Computed values

According to rVV10, monoclinic SnTiS$_{3}$Se (space group Pm) (external pressure of 4 GPa) has an a-axis lattice constant of 5.456 Å, a b-axis length of 3.564 Å, a unit-cell edge length c of 6.413 Å, a density of 4.551 g/cm3, an average nearest-neighbour interatomic distance of 2.500 Å and a shortest Ti–X distance (X in the first shell) of 2.449 Å. At the r2SCAN+D3(BJ) level, rhombohedral zirconium ditelluride (space group R-3m) shows an a-axis lattice constant of 3.985 Å, a unit-cell edge length c of 20.91 Å, a density of 6.000 g/cm3, an average nearest-neighbour interatomic distance of 2.904 Å, a shortest Zr–X distance (X in the first shell) of 2.904 Å and a distance from Zr to its farthest first-shell neighbor of 2.904 Å. Experiment gives ZrTe2 (P-3m1) a density of 6.38 g/cm³. At the DFT (r2SCAN) level, SrSeO4 (space group I41/a) (-2.25% biaxial strain in the (001) plane) shows an a-axis lattice constant of 5.119 Å, a unit-cell edge length c of 12.44 Å, a density of 4.700 g/cm3, an average nearest-neighbour interatomic distance of 1.793 Å, a shortest Se–X distance (X in the first shell) of 1.643 Å and a distance from Se to its farthest first-shell neighbor of 1.643 Å. As measured, unstrained SrSeO4 (monoclinic, P21/c) has a density of 4.23 g/cm³. According to DFT (r2SCAN), monoclinic ordered PtGeTe$_{0.5}$S$_{0.5}$ (space group P2$_{1}$) (external pressure of 10 GPa) has an a-axis lattice constant of 5.983 Å, a b-axis length of 5.989 Å, a unit-cell edge length c of 5.992 Å, a density of 10.76 g/cm3, an average nearest-neighbour interatomic distance of 2.422 Å and a shortest Te–X distance (X in the first shell) of 2.544 Å. At the DFT (PBEsol) level, tetragonal PbLiSb (space group P4/nmm) shows an a-axis lattice constant of 4.659 Å, a unit-cell edge length c of 6.903 Å, a density of 7.444 g/cm3 and an average nearest-neighbour interatomic distance of 2.918 Å. According to DFT (r2SCAN), triclinic Al$_{2}$ZnSeTe$_{3}$ (space group P1) (-1.5% uniaxial strain parallel to [001]) has an a-axis lattice constant of 5.962 Å, a b-axis length of 5.956 Å, a unit-cell edge length c of 7.036 Å, a density of 4.732 g/cm3, an average nearest-neighbour interatomic distance of 2.517 Å and a shortest Te–X distance (X in the first shell) of 2.613 Å. According to DFT (r2SCAN), cubic iron (space group Fm-3m) (external pressure of 2.5 GPa) (remark: doubtful) has an a-axis lattice constant of 3.403 Å, a density of 9.410 g/cm3, an average nearest-neighbour interatomic distance of 2.406 Å, a shortest Fe–X distance (X in the first shell) of 2.406 Å, a distance from Fe to its farthest first-shell neighbor of 2.406 Å and a relative volume variation of -0.778 %. Experimentally, Fe (Im-3m) at ambient pressure has a density of 7870 kg/m³, or 7.87 g/cm³ (at STP). Experimentally, Fe (γ, fcc, Fm-3m) at ambient pressure has a = 3.59 Å. At the DFT (r2SCAN) level, Y2CS (space group R3m) (-2.25% biaxial strain in the (11-20) plane) shows an a-axis lattice constant of 3.632 Å, a unit-cell edge length c of 19.16 Å, a density of 4.962 g/cm3, an average nearest-neighbour interatomic distance of 2.545 Å, a shortest S–X distance (X in the first shell) of 2.795 Å and a distance from S to its farthest first-shell neighbor of 2.841 Å. At the DFT (r2SCAN) level, orthorhombic ordered Cd$_{0.25}$Zn$_{0.75}$Se$_{0.25}$Te$_{0.75}$ (space group Amm2) ((010)-plane biaxial strain: +0.5%) shows an a-axis lattice constant of 4.353 Å, a b-axis length of 8.598 Å, a unit-cell edge length c of 12.31 Å, a density of 5.553 g/cm3, an average nearest-neighbour interatomic distance of 2.583 Å and a shortest Cd–X distance (X in the first shell) of 2.670 Å. According to DFT (r2SCAN), tetragonal TaRb$_{2}$FrO$_{4}$ (space group I-42m) has an a-axis lattice constant of 6.828 Å, a unit-cell edge length c of 8.202 Å, a density of 5.549 g/cm3, an average nearest-neighbour interatomic distance of 2.277 Å, a shortest Rb–X distance (X in the first shell) of 2.757 Å and a distance from Rb to its farthest first-shell neighbor of 2.757 Å. At the DFT (r2SCAN) level, roquesite (copper indium sulfide) ((001)-plane biaxial strain: -1.5%) shows an a-axis lattice constant of 5.439 Å, a unit-cell edge length c of 11.35 Å, a density of 4.797 g/cm3, an average nearest-neighbour interatomic distance of 2.348 Å, a shortest In–X distance (X in the first shell) of 2.484 Å and a distance from In to its farthest first-shell neighbor of 2.484 Å. In experiments on unstrained CuInS2 (chalcopyrite, I-42d), a = 5.528, c = 11.08 Å (298 K) and the density is 4.75 g/cm³. At the DFT (r2SCAN) level, cubic GaAuScLi (space group F-43m) shows an a-axis lattice constant of 6.380 Å, a density of 8.149 g/cm3 and an average nearest-neighbour interatomic distance of 2.763 Å. According to DFT (r2SCAN), tetragonal ordered CdSn$_{0.5}$Si$_{0.5}$P$_{2}$ (space group I-4) has an a-axis lattice constant of 5.810 Å, a unit-cell edge length c of 11.05 Å, a density of 4.411 g/cm3, an average nearest-neighbour interatomic distance of 2.370 Å, a shortest Sn–X distance (X in the first shell) of 2.519 Å and a distance from Sn to its farthest first-shell neighbor of 2.519 Å. According to DFT (r2SCAN), marcasite-type ruthenium dinitride (+4.5% uniaxial strain parallel to [001]) has an a-axis lattice constant of 4.003 Å, a b-axis length of 4.883 Å, a unit-cell edge length c of 2.832 Å, a density of 7.744 g/cm3, an average nearest-neighbour interatomic distance of 1.572 Å and a shortest N–X distance (X in the first shell) of 1.327 Å. In experiments on RuN2 (Pnnm), a = 4.073, b = 4.888, c = 2.707 Å (on the paper's own axes). At the DFT (r2SCAN) level, orthorhombic ordered Mg$_{0.8}$Cd$_{0.2}$S$_{0.2}$Se$_{0.8}$ (space group Imm2) shows an a-axis lattice constant of 4.194 Å, a b-axis length of 20.91 Å, a unit-cell edge length c of 5.918 Å, a density of 3.567 g/cm3 and an average nearest-neighbour interatomic distance of 2.531 Å. At the DFT (r2SCAN) level, zinc blende beryllium oxide shows an a-axis lattice constant of 3.796 Å, a density of 3.037 g/cm3, an average nearest-neighbour interatomic distance of 1.644 Å and an average distance d$_{avg}$ from O to the 4 nearest atoms of 1.644 Å. Experimentally, BeO (alpha, P63mc) has a density of 3.03 g/cm³ (300 K). At the DFT (r2SCAN) level, orthorhombic SrO$_{3}$ (space group Aea2) (external pressure of 15 GPa) shows an a-axis lattice constant of 5.277 Å, a b-axis length of 6.561 Å, a unit-cell edge length c of 5.581 Å, a density of 4.662 g/cm3, an average nearest-neighbour interatomic distance of 1.678 Å and a shortest Sr–X distance (X in the first shell) of 2.409 Å. According to DFT (r2SCAN), orthorhombic Au$_{3}$Ti (space group Fmmm) has an a-axis lattice constant of 5.990 Å, a b-axis length of 5.999 Å, a unit-cell edge length c of 7.554 Å, a density of 15.63 g/cm3, an average nearest-neighbour interatomic distance of 2.839 Å and an average distance d$_{avg}$ from Au to the 12 nearest atoms of 2.892 Å. According to DFT (PBEsol), Ag2S (space group Cmcm) has an a-axis lattice constant of 4.653 Å, a b-axis length of 6.933 Å, a unit-cell edge length c of 7.211 Å, a density of 7.076 g/cm3 and an average nearest-neighbour interatomic distance of 2.418 Å. In the lab, Ag2S (P21/c) shows a density of 7.3 g/cm³ (293 to 298 K). According to r2SCAN+D3(BJ), monoclinic BiSbSTe$_{2}$ (space group Cm) has an a-axis lattice constant of 20.29 Å, a b-axis length of 4.200 Å, a unit-cell edge length c of 7.299 Å, a density of 6.650 g/cm3, an average nearest-neighbour interatomic distance of 2.892 Å and a β angle of the conventional unit cell of 97.04 degrees. According to DFT (r2SCAN), GaSnSb (space group P-3m1) (+1.5% uniaxial strain along [1-100]) has an a-axis lattice constant of 4.509 Å, a unit-cell edge length c of 10.86 Å, a density of 5.442 g/cm3, an average nearest-neighbour interatomic distance of 2.657 Å, a shortest Sb–X distance (X in the first shell) of 2.726 Å and a distance from Sb to its farthest first-shell neighbor of 2.827 Å. According to DFT (r2SCAN), monoclinic In$_{2}$CuAg$_{3}$ (space group Pm) has an a-axis lattice constant of 3.111 Å, a b-axis length of 4.614 Å, a unit-cell edge length c of 7.641 Å, a density of 9.521 g/cm3, an average nearest-neighbour interatomic distance of 2.859 Å and a β angle of the conventional unit cell of 101.3 degrees. According to DFT (r2SCAN), Sc3In3Ga2N8 (space group P2/m) has an a-axis lattice constant of 5.481 Å, a b-axis length of 6.374 Å, a unit-cell edge length c of 5.545 Å, a density of 6.661 g/cm3, an average nearest-neighbour interatomic distance of 2.212 Å and a β angle of the conventional unit cell of 109.9 degrees. At the DFT (r2SCAN) level, tetragonal NiTiSi$_{2}$ (space group P4/nmm) shows an a-axis lattice constant of 3.575 Å, a unit-cell edge length c of 8.281 Å, a density of 5.106 g/cm3 and an average nearest-neighbour interatomic distance of 2.440 Å.